DFT results

crystal, space group, functional, cell volume per atom [Å³/atom], lab value
CaMgSi, No. 62, LAK, 22.6, "volume = 22.93 Å³/atom (296 K, diffraction)"